Computed values

formula & symmetry & expt. & theory & mean atomic volume [Å^3/atom] \\
\hline
ordered Ga0.5Al0.5P0.5Sb0.5 & #160 & - & SevenNet-l3i5 (machine-learned potential) & 25.4 \\
rock-salt MgO & - & volume = 9.31 Å³/atom (296 K, diffraction) & vdW-DF-cx & 9.7 \\
ordered Al0.75Ga0.25As & #215 & - & PET-OMAD-S (machine-learned potential) & 22.9 \\
ZrTiN2O & Cc & - & DFT (PBE) & 11.8 \\
Ga5InP3As3 & #6 & - & DFT (PBEsol) & 22.2 \\
Sc3InO6 & R3 & - & MACE-MPA-0 (machine-learned potential) & 12.3 \\
ordered Al0.25In0.75N & #221 & - & DFT (PBEsol) & 11.7 \\
ordered W0.5Mo0.5Te2 & #31 & - & PBE+D3(BJ) & 24.6 \\
SiO2 & P6322 & SiO2 (P3221): volume = 12.56 Å³/atom (diffraction) & DFT (PBE) & 16.2 \\
Nb5CN4 & #87 & - & PET-OMat-S (machine-learned potential) & 11.2 \\
SnTi2HfO8 & #156 & - & DFT (PBEsol) & 26.8 \\
ordered In0.5Ga0.5S0.5Se0.5 & #156 & - & PBE+D3(BJ) & 25.1 \\